Calculated properties

1. SnO (stannous oxide) (Pmn21, orthorhombic), +1.2% biaxial strain in the (010) plane: optB86b-vdW energy relative to the unstrained cell 1.042 meV/atom, mean in-plane stress, positive in tension 0.887 GPa
2. AlS (aluminium monosulfide) (I4/mcm, tetragonal), at 2 GPa: r2SCAN volume 20.0 Å³ per atom
3. AuInO (Cmme, orthorhombic), at 9 GPa: SCAN volume 17.3 Å³ per atom
4. ordered In0.2Ga0.8Sb (Cm, monoclinic): PET-OMat-S (machine-learned potential) volume 31.2 Å³ per atom
5. ordered Cd0.5Zn0.5S0.5Se0.5 (P3m1, trigonal), +0.75% biaxial strain in the (0001) plane: TASK hole mass (harmonic mean over directions) 0.487 m_e
6. wurtzite GaN (P63mc): PET-OMAD-S (machine-learned potential) (remark: without LO-TO splitting) top optical phonon 674 cm⁻¹ [measured: highest zone-centre phonon = 692 cm⁻¹ (300 K, inelastic x-ray scattering)]
7. Al2NiTa (I-4m2, tetragonal), -4.5% uniaxial strain along [001]: EAM (force field) (remark: doubtful: it relaxed to a cell whose proportions differ from the given one's by over 8%) energy relative to the unstrained cell 3.037 meV/atom, uniaxial stress, positive in tension -1.401 GPa
8. Be12V (I4/mmm, tetragonal): PBE density of states within about 0.4 eV of the Fermi level 0.220 states/eV per atom, spin polarisation near the Fermi level -1.22 %, largest spin moment on one atom 0.427 μB
9. HfPtSSe3, sheet: PBE (remark: doubtful) electron affinity 4.82 eV
10. Ti2TaNi3Ge3 (Amm2): PET-OMat-S (machine-learned potential) shear modulus (Hill average) 68.16 GPa, Young's modulus (Hill average) 179.4 GPa, Poisson's ratio (Hill average) 0.316, longitudinal speed of sound in a polycrystal 5.380 km/s, transverse speed of sound in a polycrystal 2.789 km/s, elastic Debye temperature 384.5 K
11. Li4Ni3TeO8 (R-3m): r2SCAN largest spin moment on one atom 1.650 μB
12. InTe, sheet: LDA mean distance to the nearest neighbour 2.780 Å, height between the outermost atoms 3.706 Å, lattice constant a 4.240 Å, lattice constant b 11.18 Å, mean distance from the Te site to its 3 nearest neighbours 2.838 Å
13. Al3Ga2InN6 (P3m1, trigonal): r2SCAN calculated band gap 1.76 eV
14. bcc titanium: CHGNet 0.3.0 (machine-learned potential) (remark: doubtful: the cell is unstable against strain in DFT) elastic constant C11 65.72 GPa, elastic constant C12 73.64 GPa, elastic constant C44 16.14 GPa
15. beta-niobium subnitride, -1.2% biaxial strain in the (0001) plane: PBE (remark: doubtful: the k-mesh, or the interpolation on it, may be too coarse) density of states within about 0.2 eV of the Fermi level 0.371 states/eV per atom
16. NbReS4 (P-6m2, hexagonal): PBE density of states within about 0.2 eV of the Fermi level 0.707 states/eV per atom, spin polarisation near the Fermi level 10.83 %, largest spin moment on one atom 0.193 μB